Formula, Symmetry, Theory, Remark, Result, lab value
orthorhombic yttrium orthoaluminate, Cmcm, r2SCAN, -, bandgap pressure coefficient αP 10.9 meV/GPa; calculated volume deformation potential of the band gap aV -1.27 eV; calculated dE_g^dir/d ln V -1.27 eV; inverse volume compressibility 117 GPa, YAlO3 (Pnma): bulk modulus 192 GPa (isothermal equation of state from diffraction to 8.8 GPa)
orthorhombic bismuth ferrite, -, r2SCAN+U, -, bandgap pressure coefficient αP 1.8 meV/GPa; calculated volume deformation potential of the band gap aV -0.33 eV; calculated dE_g^dir/d ln V -0.35 eV; log-log slope of magnetic moment versus volume 0.11; inverse volume compressibility 181 GPa, "BiFeO3 (R3c): bulk modulus 100 GPa (powder, synchrotron XRD in a diamond anvil cell at room temperature); BiFeO3 (phase not stated): pressure slope of the gap -58 meV/GPa (bulk, low pressure, below about 3.4 GPa)"
trigonal W3Te2Se2S2, P3m1, r2SCAN+rVV10, -, bandgap pressure coefficient αP 1.1 meV/GPa; calculated volume deformation potential of the band gap aV -0.04 eV; calculated dE_g^dir/d ln V -1.33 eV; inverse volume compressibility 34.5 GPa, -
orthorhombic Fe2OF3, Amm2, r2SCAN+U, -, bandgap pressure coefficient αP -5.3 meV/GPa; calculated volume deformation potential of the band gap aV 0.71 eV; calculated dE_g^dir/d ln V 2.30 eV; log-log slope of magnetic moment versus volume 0.12; inverse volume compressibility 133 GPa, -
orthorhombic rubidium strontium phosphate, Pnma, r2SCAN, -, bandgap pressure coefficient αP 108 meV/GPa; calculated volume deformation potential of the band gap aV -6.94 eV; calculated dE_g^dir/d ln V -6.94 eV; inverse volume compressibility 64.2 GPa, -
monoclinic NaSmP4O12, P2_1/c, r2SCAN, 4f levels left out, bandgap pressure coefficient αP 84.7 meV/GPa; calculated volume deformation potential of the band gap aV -4.42 eV; calculated dE_g^dir/d ln V -4.45 eV; inverse volume compressibility 52.2 GPa, -
K3SbS4, I-43m, r2SCAN+rVV10, -, bandgap pressure coefficient αP 28.4 meV/GPa; calculated volume deformation potential of the band gap aV -0.56 eV; calculated dE_g^dir/d ln V 0.67 eV; inverse volume compressibility 19.9 GPa, -
monoclinic KSi2P3, C2/c, r2SCAN, -, bandgap pressure coefficient αP -8.7 meV/GPa; calculated volume deformation potential of the band gap aV 0.39 eV; calculated dE_g^dir/d ln V 0.75 eV; inverse volume compressibility 44.7 GPa, -